{"formula": "SnZnSSe", "case": "sheet", "xc": "PW91", "remark": "doubtful", "ionization energy [eV]": 4.97}
{"formula": "HfNbTiN3", "sg": "Imm2", "xc": "SevenNet-0 (machine-learned potential)", "remark": "without LO-TO splitting", "maximum zone-center phonon frequency (no LO-TO splitting) [1/cm]": 478}
{"formula": "Sc2GaAl2Sb5", "sg": "Cm", "xc": "PET-OMat-S+D3(BJ) (machine-learned potential)", "cell volume per atom [Å^3/atom]": 31.1}
{"formula": "rhombohedral Al4C3", "sg": "R-3m", "case": "+2% uniaxial strain along [0001]", "xc": "GGA-PBEsol", "unit-cell edge length a [Å]": 3.331, "lattice parameter c [Å]": 25.49, "theoretical density [g cm⁻³]": 2.928, "average distance from each atom to its closest neighbor [Å]": 1.981, "shortest C–X distance (X in the first shell) [Å]": 1.946, "maximum distance from C to its first-shell neighbors [Å]": 2.220, "experiment": "unstrained Al4C3 (R-3m): a = 3.33, c = 24.89 Å (X-ray diffraction); unstrained Al4C3 (hexagonal, R-3m): density = 2.99 g/cm³"}
{"formula": "TiTaAlC", "sg": "P-3m1", "xc": "GGA-PBE", "electronic density of states near the Fermi level (within about 0.2 eV) [states/eV per atom]": 0.274}
{"formula": "ordered SnS0.5Se0.5", "sg": "R-3m", "xc": "GGA-PBE", "cell volume per atom [Å^3/atom]": 26.3}
{"formula": "ordered Hg0.5Zn0.5S", "sg": "P3m1", "case": "uniaxial strain ∥ [11-20]: -2%", "xc": "GGA-PBE", "cell volume per atom [Å^3/atom]": 23.3}
{"formula": "Zr3HfO8", "sg": "Pmm2", "case": "+1% uniaxial strain along [001]", "xc": "r²SCAN", "maximum distance from O to its first-shell neighbors [Å]": 2.646, "mean transverse normal strain [%]": -0.103}
{"formula": "Pb2ZrTiO6", "sg": "Pmm2", "xc": "GGA-PBEsol", "remark": "without LO-TO splitting", "maximum zone-center phonon frequency (no LO-TO splitting) [1/cm]": 714}
{"formula": "TiSnS4", "case": "sheet, on the lattice of TiSnSe4", "xc": "GGA-PBEsol", "electron affinity χ [eV]": 6.37}
{"formula": "Cu4OCl2", "sg": "I4/mmm", "case": "at p = 6 GPa", "xc": "GGA-PBEsol", "unit-cell edge length a [Å]": 3.728, "lattice parameter c [Å]": 13.49, "theoretical density [g cm⁻³]": 6.043, "average distance from each atom to its closest neighbor [Å]": 2.063, "shortest O–X distance (X in the first shell) [Å]": 1.864, "maximum distance from O to its first-shell neighbors [Å]": 1.864}
{"formula": "InGaAsSb", "sg": "Pm", "xc": "GGA-PBE", "total-energy difference E − E(ordered Pmm2) [meV/atom]": 2.810}
{"formula": "In2GaP3", "sg": "I-4m2", "case": "biaxially strained by -1% in the (001) plane", "xc": "SevenNet-0 (machine-learned potential)", "minimum optical phonon frequency ω_min at the Γ point (imaginary modes negative) [1/cm]": 63.28}
{"formula": "CdTiN2", "sg": "R-3m", "case": "biaxially strained by -0.8% in the (0001) plane", "xc": "PET-OMat-S (machine-learned potential)", "strain energy [meV/atom]": 1.910, "average in-plane stress (σxx + σyy)/2 (tensile > 0) [GPa]": -3.243}
{"formula": "In2SbAs", "sg": "P-4m2", "case": "at 4 GPa", "xc": "AM05", "cell volume per atom [Å^3/atom]": 29.9}
{"formula": "AlB5N6", "sg": "P-6m2", "xc": "PBE+D3(BJ)", "cell volume per atom [Å^3/atom]": 10.2}
{"formula": "Mg2Al5", "sg": "I4/mmm", "case": "uniaxial strain ∥ [110]: +2.4%", "xc": "MEAM (force field)", "strain energy [meV/atom]": 1.686, "applied uniaxial stress (σ > 0 for tension) [GPa]": 1.232}
{"formula": "Ruddlesden–Popper Sr3Co2O5Cl2", "case": "uniaxial strain ∥ [110]: -1.5%", "xc": "PBE+D3(BJ)", "mean transverse normal strain [%]": 0.501}
{"formula": "PbAl2ZrO6", "sg": "Imm2", "xc": "GGA-PBEsol", "cell volume per atom [Å^3/atom]": 10.5}
{"formula": "VI2", "sg": "P-3m1", "xc": "PBE+D3(BJ)", "bulk modulus B0 [GPa]": 23, "experiment": "bulk modulus = 27.4 GPa"}
{"formula": "Al3AsSb2", "sg": "P3m1", "case": "-3% biaxial strain in the (11-20) plane", "xc": "PET-MAD-S 1.6+D3(BJ) (machine-learned potential)", "strain energy [meV/atom]": 18.41, "average in-plane stress (σxx + σyy)/2 (tensile > 0) [GPa]": -3.722}
{"formula": "ZrPtSSe3", "sg": "P3m1", "xc": "MACE-MPA-0 (machine-learned potential)", "remark": "doubtful: it includes the strain energy of another functional's geometry", "E_f [eV/atom]": -0.89}
{"formula": "BaPbSn2O6", "sg": "Amm2", "case": "+1% biaxial (001) strain at constant perpendicular cell length", "xc": "PBE+D3(BJ)", "remark": "doubtful", "harmonic mean of the directional hole effective masses [m_e]": 1.467}
{"formula": "Ba2BiTaO6", "sg": "I4/m", "case": "uniaxially strained by +2.4% along [001], zero transverse strain", "xc": "LDA", "minimum optical phonon frequency ω_min at the Γ point (imaginary modes negative) [1/cm]": 29.95}
{"formula": "TiCo3Al2", "sg": "P-3m1", "xc": "r²SCAN", "electronic density of states near the Fermi level (within about 0.2 eV) [states/eV per atom]": 0.387, "spin polarisation near the Fermi level [%]": 72.58, "highest spin moment of any atom [μB]": 0.694}
{"formula": "Cd2ZrTiO6", "sg": "R3", "xc": "PBE0", "computed minimum direct band gap [eV]": 4.744}
{"formula": "ordered SnS1.5Se0.5", "sg": "P3m1", "case": "biaxially strained by -3.6% in the (0001) plane", "xc": "HSE06@PBE", "computed bandgap [eV]": 0.92}
{"formula": "ordered Rb0.5Li0.5H", "sg": "P4/mmm", "xc": "WC", "CBM effective mass [m_e]": 0.58}
{"formula": "HfMoN2F2", "sg": "P-4m2", "case": "in the HfZrN2F2 lattice", "xc": "revPBE", "highest spin moment of any atom [μB]": 1.786}
{"formula": "scandium aluminate (ScAlO3)", "sg": "C2/m", "case": "+1.5% biaxial (001) strain at constant perpendicular cell length", "xc": "LDA", "average distance from each atom to its closest neighbor [Å]": 1.916, "shortest O–X distance (X in the first shell) [Å]": 1.805, "maximum distance from O to its first-shell neighbors [Å]": 2.312}
{"formula": "tantalum pentoxide (Ta2O5)", "sg": "Cmmm", "case": "input structure in space group P2/m", "xc": "LDA", "cell volume per atom [Å^3/atom]": 13.6, "experiment": "Ta2O5 (Pmmm): volume = 12.73 Å³/atom (diffraction)"}
{"formula": "copper aluminum ditelluride (CuAlTe2)", "sg": "P3m1", "xc": "GGA-PBEsol", "unit-cell edge length a [Å]": 4.236, "lattice parameter c [Å]": 6.964, "theoretical density [g cm⁻³]": 5.305, "average distance from each atom to its closest neighbor [Å]": 2.550, "shortest Te–X distance (X in the first shell) [Å]": 2.518, "maximum distance from Te to its first-shell neighbors [Å]": 2.724, "experiment": "CuAlTe2 (chalcopyrite, I-42d): density = 5.5 g/cm³"}